DFT results

Task: estimate the PBE+D3(BJ) result for BiVS4 (P2/m) (+2% biaxial strain in the (100) plane).
Answer: net magnetization 0.0 μB per atom

Q: What does GGA-PBEsol give for Fe2Co2PdNi3 (Pmm2)?
A: The longest Pd bond length in the first coordination shell is 2.568 Å.

Task: estimate the r²SCAN result for silica (SiO2) (C222_1) (+1% biaxial strain in the (001) plane).
Answer: strain energy E_s 0.200 meV per atom and mean in-plane stress (negative in compression) 0.658 GPa

When CdTiO3 (Pnma) is measured, the band gap is 2.8 eV (powder, diffuse reflectance).
Q: What does GGA-PBEsol give for cadmium titanate (CdTiO3) (R3c)?
A: The calculated band gap E_g is 2.5 eV.

Task: estimate the GGA-PBE result for Hf2NiZn3 (P6_3/mmc).
Answer: cell parameter a 8.445 Å and unit-cell edge length c 6.304 Å

Task: estimate the DFT-LDA result for NiAs-type chromium antimonide (no spin) (remark: doubtful: it includes the strain energy of another functional's geometry).
Answer: energy relative to the FM-initialized state 80.00 meV per Cr atom

Task: estimate the GGA-PBEsol result for HfRu2NbO8 (P2/m).
Answer: calculated density 7.413 g/cc, mean nearest-neighbour (NN) spacing 1.989 Å, cell parameter a 4.644 Å, b-axis length 3.131 Å, unit-cell edge length c 9.268 Å and interaxial angle β in the conventional cell 90.55 deg

Task: estimate the GFN1-xTB (tight binding) result for In2Ga3AlN6 (P3m1) (remark: without LO-TO splitting).
Answer: ω_max(Γ) 511 cm-1

As measured, BN (P63/mmc) has a band gap of 6.0 eV (hexagonal, direct).
Q: What does HSE give for hexagonal boron nitride?
A: The calculated band gap E_g is 4.8 eV.

Q: What does GGA-PBE give for SnF2 (Fm-3m) (remark: doubtful)?
A: The ΔE (vs. P41212 phase) is 68.06 meV per atom.

Q: What does rSCAN give for TaNbTiN3 (P-62m)?
A: The density of states within about 0.4 eV of the Fermi energy is 0.247 states/eV per atom.

Q: What does PET-MAD-S 1.6 (machine-learned potential) give for TaNbCN (Cm)?
A: The cell volume per atom is 11 Å^3/atom.